DFT results

DySBr (Pmmn), holes by r²SCAN + spin-orbit coupling -> Seebeck coefficient at 300 K (doping 1e+18 per cm³) 498 μV/K, Seebeck coefficient at 300 K (doping 1e+19 per cm³) 302 μV/K, Seebeck coefficient at 300 K (doping 1e+20 per cm³) 123 μV/K, Seebeck coefficient at 300 K (doping 1e+21 per cm³) 49 μV/K
Ba$_{4}$Cu$_{3}$O$_{9}$Sn (No. 223) by r2SCAN meta-GGA -> mean on site force constant (Ba) 116 N/m, mean on site force constant (Cu) 200 N/m, mean on site force constant (Sn) 383 N/m, mean on site force constant (O) 134 N/m
1T-ZrSe2 (P-3m1) by r²SCAN + spin-orbit coupling (remark: The undoped crystal's own electrons and holes change the coefficient by 10 μV/K or more up to 10¹⁹ per cm³ at 600 K and up to 10¹⁹ at 900 K, and the second set's often at heavier doping and lower temperature too. Those values hang on the gap, and on giving electrons and holes the same relaxation time. r2SCAN usually makes a gap too narrow. HSE06 gives these bands a gap of 0.80 eV) -> undoped Seebeck coefficient with scattering by density of states (300 K) 470 μV/K, undoped Seebeck coefficient with scattering by density of states (600 K) 245 μV/K, undoped Seebeck coefficient with scattering by density of states (900 K) 177 μV/K
AlB$_{2}$Fe$_{2}$ (No. 65), B 1s core-level photoemission, reference: ZrB2, in space group 191 by r2SCAN meta-GGA -> binding energy from the Fermi level 188.09 eV, binding energy shift 0.19 eV, initial state part of the shift 0.31 eV, screening part of the shift -0.11 eV
MgPt(BO3)2 (R-3), at 600 K by r2SCAN meta-GGA -> lattice thermal conductivity (a) 14 W/(m K), lattice thermal conductivity (b) 14 W/(m K), lattice thermal conductivity (c) 7.0 W/(m K)
ZnGa2Te2Se2 (P1) by r²SCAN+rVV10 -> nearest neighbours (Ga–Se) 2.43 Å, nearest neighbours (Zn–Se) 2.46 Å, nearest neighbours (Ga–Te) 2.61 Å
CuK$_{2}$NbSe$_{4}$ (No. 70) by r²SCAN+rVV10 -> rms displacement at 298 K (K, a) 0.170 Å, rms displacement at 298 K (K, b) 0.172 Å, rms displacement at 298 K (K, c) 0.174 Å, rms displacement at 298 K (Cu, a) 0.108 Å, rms displacement at 298 K (Cu, b) 0.160 Å, rms displacement at 298 K (Cu, c) 0.170 Å
CoCuGaO$_{4}$ (No. 74), temp. 600 K by r²SCAN+U -> median free path (heat carriers) 68 nm, median speed (heat carriers) 3.8 km/s, median lifetime (heat carriers) 16 ps
CsN$_{2}$V (No. 227) by r2SCAN meta-GGA -> mean on site force constant (Cs) 50 N/m, mean on site force constant (V) 533 N/m, mean on site force constant (N) 220 N/m
silver indium selenide (No. 160) by r²SCAN+rVV10 (remark: has imaginary modes; without LO-TO splitting) -> top optical phonon 228 cm-1; vs measured: AgInSe2 (I-42d): highest zone-centre phonon = 219 cm⁻¹ (single crystal, polarised far-infrared reflectivity at room temperature)
CrFeO$_{6}$Te (No. 102) by r²SCAN+U -> energy of formation -1.71 eV/atom
Rb6Si2O7 (P21/c) by r2SCAN meta-GGA -> isochoric specific heat at 298 K 0.440 J/(g K)
Pd7Se2 (P21/c) by r2SCAN meta-GGA -> vibrational free energy (50 K) 22 meV/atom, vibrational free energy (100 K) 16 meV/atom, vibrational free energy (200 K) -10 meV/atom, vibrational free energy (298 K) -47 meV/atom, vibrational free energy (600 K) -205 meV/atom, vibrational free energy (1000 K) -474 meV/atom
GeO$_{8}$P$_{2}$Pb (No. 15), holes by r²SCAN + spin-orbit coupling -> Seebeck coefficient at 900 K (doping 1e+18 per cm³) 752 μV/K, Seebeck coefficient at 900 K (doping 1e+19 per cm³) 554 μV/K, Seebeck coefficient at 900 K (doping 1e+20 per cm³) 356 μV/K, Seebeck coefficient at 900 K (doping 1e+21 per cm³) 169 μV/K
L12 Tl$_{3}$Tm by r2SCAN meta-GGA -> plasma energy 6.8 eV, root mean square Fermi speed 0.98 ×10⁶ m/s, states of both spins at Fermi level 0.48 per eV per atom, electron phonon coupling lambda 0.66, transport electron phonon coupling 0.67, phonon energy below which half of the transport coupling lies 6.6 meV
In$_{2}$S$_{5}$Sn$_{2}$ (No. 12) by r²SCAN+rVV10 (remark: has imaginary modes; without LO-TO splitting) -> top optical phonon 377 cm-1